{"compound": "L12 Fe3Pt", "system": "-2.4% biaxial strain in the (110) plane", "method": "TM", "volume [A^3/atom]": 12, "lab value": "unstrained Fe3Pt (Pm-3m): volume 14.49 Å³/atom (diffraction)"}
{"compound": "O3Sn2", "space_group": "R-3", "system": "-1.2% biaxial strain in the (0001) plane", "method": "rVV10", "volume [A^3/atom]": 17}
{"compound": "Au3Ni", "space_group": "I4/mmm", "method": "TM", "volume [A^3/atom]": 15}
{"compound": "CaFHO", "space_group": "R3m", "system": "+1.6% biaxial strain in the (0001) plane", "method": "r2SCAN", "volume [A^3/atom]": 14}